tetragonal Sn4Au (No. 88); DFT-PBEsol; volume per atom: 25.2 A^3/atom; vs measured: Sn4Au (Aea2): volume = 24.84 Å³/atom (diffraction)
WAu3 (Pmmn); AM05; volume per atom: 16.4 A^3/atom
CrFe4Rh (F-43m), +2.25% biaxial strain in the (001) plane; SevenNet-0 (machine-learned potential); volume per atom: 11.7 A^3/atom
hexagonal Ni2Ge (dinickel germanide) (No. 194), uniaxial [11-20] strain of +0.8%; DFT-PBEsol; volume per atom: 11.4 A^3/atom
hexagonal Al6Ga2Mn (No. 189), uniaxial [0001] strain of +1%; DFT-r2SCAN; volume per atom: 15.5 A^3/atom
triclinic C18H4Cl4As4S4 (No. 2), under 0.5 GPa pressure; r2SCAN+D3(BJ); volume per atom: 15.3 A^3/atom
rhombohedral GaMn3Hf2 (No. 166), under 10 GPa pressure; PET-OMat-S (machine-learned potential); volume per atom: 13.8 A^3/atom
In3AuAl3Ge2 (P-62m), -2.4% biaxial strain in the (10-10) plane; DFT-PBEsol; volume per atom: 19.5 A^3/atom
cubic Mn4WZr (No. 216); SevenNet-l3i5 (machine-learned potential); volume per atom: 13.5 A^3/atom
chalcopyrite copper aluminum diselenide; DFT-HSE06; volume per atom: 21.9 A^3/atom; vs measured: volume = 21.54 Å³/atom (diffraction)
rhombohedral MoAg2Br6 (No. 148); rev-vdW-DF2; volume per atom: 26.9 A^3/atom
trigonal Ga2In4P5As (No. 156); PET-MAD-S 1.6 (machine-learned potential); volume per atom: 24.3 A^3/atom
monoclinic C10H8N2S2 (No. 14), under 3 GPa pressure; HSE06+D3; volume per atom: 9.3 A^3/atom; vs measured: C10H8N2S2 (P21/c) at ambient pressure: volume = 10.94 Å³/atom (153 K, diffraction)
tetragonal Al2Mo2Ti (No. 127), -2.4% equibiaxial strain in (110); DFT-PBEsol; volume per atom: 14.8 A^3/atom
Ta3Pd2PtIn3 (P-62m); DFT-HSE06; volume per atom: 17.7 A^3/atom
cubic lanthanum scandate; DFT-r2SCAN; volume per atom: 13.3 A^3/atom; vs measured: LaScO3 (Pnma): volume = 13.31 Å³/atom (diffraction)